First-principles data

PBEsol gives D03-ordered Fe3Al (uniaxial strain ε = -2.4% along [111]) a lattice constant a of 5.633 Å, a density of 7.234 g/cm³, a mean distance to the nearest neighbour of 2.390 Å, a shortest distance from Fe to its first shell of neighbours of 2.388 Å, a longest distance from Fe to its first shell of neighbours of 2.456 Å and a mean transverse strain of 0.410 %. Experiment gives unstrained Fe3Al (D0_3, Fm-3m) a = 5.791 Å. Experiment gives unstrained Fe3Al (Fm-3m) a density of 6.72 g/cm³.
r2SCAN gives Cu4SiGeTe6 (Cm, monoclinic) ((100) in-plane biaxial strain of -1.6%) a lattice constant a of 7.338 Å, a lattice constant b of 12.38 Å, a lattice constant c of 7.170 Å, a density of 5.995 g/cm³, a mean distance to the nearest neighbour of 2.532 Å and a shortest distance from Ge to its first shell of neighbours of 2.584 Å.
r2SCAN predicts that TaMoNiAl9 (R3, rhombohedral) (external pressure of 10 GPa) has a lattice constant a of 4.757 Å, a lattice constant c of 25.82 Å, a density of 5.693 g/cm³, a mean distance to the nearest neighbour of 2.621 Å, a shortest distance from Ta to its first shell of neighbours of 2.677 Å and a longest distance from Ta to its first shell of neighbours of 2.748 Å.
r2SCAN gives TiHf2NbO8 (Cm, monoclinic) (uniaxial strain ε = -2.4% along [001]) a lattice constant a of 10.96 Å, a lattice constant b of 3.951 Å, a lattice constant c of 7.688 Å, a density of 6.654 g/cm³, a mean distance to the nearest neighbour of 1.990 Å and a shortest distance from Nb to its first shell of neighbours of 1.954 Å.
r2SCAN gives ZrPt6Cu (P4/mmm) (at 16 GPa) a lattice constant a of 3.886 Å, a lattice constant c of 7.691 Å, a density of 18.94 g/cm³, a mean distance to the nearest neighbour of 2.706 Å, a shortest distance from Cu to its first shell of neighbours of 2.692 Å and a longest distance from Cu to its first shell of neighbours of 2.748 Å.
r2SCAN predicts that Nb5Co (Cmmm, orthorhombic) has a lattice constant a of 4.575 Å, a lattice constant b of 13.41 Å, a lattice constant c of 3.258 Å, a density of 8.696 g/cm³ and a mean distance to the nearest neighbour of 2.713 Å.
r2SCAN predicts that Mg2WO5 (Cmcm, orthorhombic) has a lattice constant a of 3.813 Å, a lattice constant b of 10.04 Å, a lattice constant c of 10.00 Å, a density of 5.420 g/cm³ and a mean distance to the nearest neighbour of 1.929 Å. In experiments on Mg2WO5 (monoclinic), the density is 5.6 g/cm³.
PBEsol gives GdO2 (C2/m) a lattice constant a of 6.545 Å, a lattice constant b of 3.877 Å, a lattice constant c of 6.277 Å, a density of 7.964 g/cm³, a mean distance to the nearest neighbour of 2.002 Å and a β of the conventional cell of 97.70 °.
HSE06+D3 gives C8H10N2O6 (P1, triclinic) (external pressure of 3 GPa) a lattice constant a of 4.745 Å, a lattice constant b of 5.018 Å, a lattice constant c of 9.114 Å, a density of 1.862 g/cm³, a mean distance to the nearest neighbour of 1.109 Å and a shortest distance from C to its first shell of neighbours of 1.076 Å. Measurements on C8H10N2O6 (P1) find a = 4.918, b = 5.49, c = 9.532 Å (293 K, X-ray diffraction, on the paper's own axes).
r2SCAN gives HfTaGe (P4/nmm) a lattice constant a of 3.828 Å, a lattice constant c of 7.446 Å, a density of 13.15 g/cm³ and a mean distance to the nearest neighbour of 2.742 Å.
PBEsol predicts that ε-Fe3N (parallel magnetic moments) has a lattice constant a of 4.578 Å, a lattice constant c of 4.264 Å, a density of 7.789 g/cm³ and a mean distance to the nearest neighbour of 1.877 Å. Experiment gives Fe3N (P6322) a density of 7.353 g/cm³ (X-ray density). Experiment gives Fe3N (ε, P6322) a = 4.7, c = 4.38 Å.
HSE06 predicts that RbAgSiCl6 (P312) (at 1 GPa) has a lattice constant a of 6.658 Å, a lattice constant c of 6.615 Å, a density of 2.838 g/cm³, a mean distance to the nearest neighbour of 2.381 Å, a shortest distance from Si to its first shell of neighbours of 2.210 Å and a longest distance from Si to its first shell of neighbours of 2.210 Å.
r2SCAN predicts that Ag2HgSnS2Se2 (Fmm2, orthorhombic) has a lattice constant a of 8.237 Å, a lattice constant b of 8.466 Å, a lattice constant c of 12.11 Å, a density of 5.953 g/cm³ and a mean distance to the nearest neighbour of 2.511 Å.
r2SCAN predicts that MgPd4Ag4 (I4/mmm, tetragonal) ((110) in-plane biaxial strain of -3%) has a lattice constant a of 8.452 Å, a lattice constant c of 3.968 Å, a density of 10.35 g/cm³, a mean distance to the nearest neighbour of 2.762 Å, a shortest distance from Ag to its first shell of neighbours of 2.762 Å and a longest distance from Ag to its first shell of neighbours of 2.868 Å.
r2SCAN predicts that NiAgPd2In2 (P3m1, trigonal) ((11-20) in-plane biaxial strain of -2%) has a lattice constant a of 4.446 Å, a lattice constant c of 5.456 Å, a density of 10.62 g/cm³, a mean distance to the nearest neighbour of 2.649 Å, a shortest distance from Ag to its first shell of neighbours of 2.687 Å and a longest distance from Ag to its first shell of neighbours of 3.155 Å.
PBEsol predicts that LuYO4 (Cm) has a lattice constant a of 6.761 Å, a lattice constant b of 3.635 Å, a lattice constant c of 6.055 Å, a density of 7.356 g/cm³, a mean distance to the nearest neighbour of 1.969 Å and a β of the conventional cell of 95.88 °.
r2SCAN gives In2Al4AsPSb4 (Cm, monoclinic) a lattice constant a of 22.58 Å, a lattice constant b of 4.310 Å, a lattice constant c of 7.465 Å, a density of 4.507 g/cm³, a mean distance to the nearest neighbour of 2.608 Å and a β of the conventional cell of 109.3 °.
PBEsol predicts that fcc Co has a lattice constant a of 3.470 Å, a density of 9.368 g/cm³, a mean distance to the nearest neighbour of 2.454 Å, a shortest distance from Co to its first shell of neighbours of 2.454 Å and a longest distance from Co to its first shell of neighbours of 2.454 Å. Experiment gives it a = 3.54 Å and a density of 8.7 g/cm³ (β, fcc (A1), 291 K).
r2SCAN predicts that Hf3TiRh4Si4 (Pm, monoclinic) has a lattice constant a of 6.438 Å, a lattice constant b of 3.876 Å, a lattice constant c of 7.366 Å, a density of 10.01 g/cm³, a mean distance to the nearest neighbour of 2.523 Å and a β of the conventional cell of 90.24 °.
r2SCAN predicts that AgCu7 (P-6m2) has a lattice constant a of 4.119 Å, a lattice constant c of 7.349 Å, a density of 8.500 g/cm³ and a mean distance to the nearest neighbour of 2.371 Å.
r2SCAN predicts that SnSb2O6 (C2/c, monoclinic) ((001) in-plane biaxial strain of -2.4%) has a lattice constant a of 16.78 Å, a lattice constant b of 4.735 Å, a lattice constant c of 5.614 Å, a density of 6.823 g/cm³, a mean distance to the nearest neighbour of 1.961 Å and a longest distance from O to its first shell of neighbours of 2.090 Å.
PBEsol gives Fe5Pt4Ni (P4/mmm, tetragonal) a lattice constant a of 2.659 Å, a lattice constant c of 18.30 Å, a density of 14.36 g/cm³, a mean distance to the nearest neighbour of 2.607 Å, a shortest distance from Fe to its first shell of neighbours of 2.491 Å and a longest distance from Fe to its first shell of neighbours of 2.660 Å.
HSE06 gives FeSbO4 (I41md) (-2.4% biaxial strain in the (001) plane) a lattice constant a of 6.386 Å, a lattice constant c of 6.275 Å, a density of 6.270 g/cm³, a mean distance to the nearest neighbour of 1.946 Å, a shortest distance from Fe to its first shell of neighbours of 1.931 Å and a longest distance from Fe to its first shell of neighbours of 2.087 Å. When unstrained FeSbO4 (rutile, P42/mnm) is measured, the density is 6 g/cm³ (powder).
r2SCAN predicts that Sc2GeO4 (R-3m, rhombohedral) (external pressure of 4.5 GPa) has a lattice constant a of 3.214 Å, a lattice constant c of 28.82 Å, a density of 4.376 g/cm³, a mean distance to the nearest neighbour of 2.138 Å, a shortest distance from O to its first shell of neighbours of 1.995 Å and a longest distance from O to its first shell of neighbours of 2.351 Å.
r2SCAN gives NiCo2Ge2 (P4/mbm) a lattice constant a of 6.660 Å, a lattice constant c of 2.689 Å, a density of 8.959 g/cm³, a mean distance to the nearest neighbour of 2.366 Å, a shortest distance from Co to its first shell of neighbours of 2.330 Å and a longest distance from Co to its first shell of neighbours of 2.903 Å.
HSE06 gives AlGeTaO6 (P4_2nm, tetragonal) (uniaxial strain ε = +3% along [001]) a lattice constant a of 4.476 Å, a lattice constant c of 9.032 Å, a density of 6.912 g/cm³, a mean distance to the nearest neighbour of 1.913 Å, a shortest distance from Ge to its first shell of neighbours of 1.895 Å and a longest distance from Ge to its first shell of neighbours of 1.922 Å.
r2SCAN predicts that TaCoNiAl (F-43m, cubic) (remark: doubtful: a missing or small moment may come from starting with too little spin, or none) has a lattice constant a of 5.912 Å, a density of 10.46 g/cm³ and a mean distance to the nearest neighbour of 2.560 Å.
PBEsol predicts that BiTeS (C2/m) (+1% biaxial strain in the (001) plane) has a lattice constant a of 14.98 Å, a lattice constant b of 4.309 Å, a lattice constant c of 5.650 Å, a density of 6.743 g/cm³, a mean distance to the nearest neighbour of 2.735 Å and a shortest distance from S to its first shell of neighbours of 2.655 Å.
r2SCAN predicts that Pd3Ni3GeSi5 (P4mm, tetragonal) has a lattice constant a of 3.275 Å, a lattice constant c of 14.64 Å, a density of 7.491 g/cm³, a mean distance to the nearest neighbour of 2.360 Å, a shortest distance from Ni to its first shell of neighbours of 2.266 Å and a longest distance from Ni to its first shell of neighbours of 2.841 Å.
PBEsol predicts that Ag2HgSiSeTe3 (P1, triclinic) has a lattice constant a of 7.062 Å, a lattice constant b of 7.228 Å, a lattice constant c of 9.251 Å, a density of 6.491 g/cm³ and a mean distance to the nearest neighbour of 2.536 Å.
r2SCAN predicts that KLaAs (Imm2) (at 2 GPa) has a lattice constant a of 4.466 Å, a lattice constant b of 4.860 Å, a lattice constant c of 16.52 Å, a density of 4.684 g/cm³, a mean distance to the nearest neighbour of 3.088 Å and a shortest distance from As to its first shell of neighbours of 2.968 Å.
r2SCAN predicts that PdNiGe (P4/nmm, tetragonal) has a lattice constant a of 3.610 Å, a lattice constant c of 6.214 Å, a density of 9.752 g/cm³ and a mean distance to the nearest neighbour of 2.391 Å. When PdNiGe (P4/nmm) is measured, a = 3.595, c = 6.272 Å (PbFCl type, X-ray diffraction) and the density is 9.74 g/cm³ (PbFCl type, X-ray density, X-ray diffraction).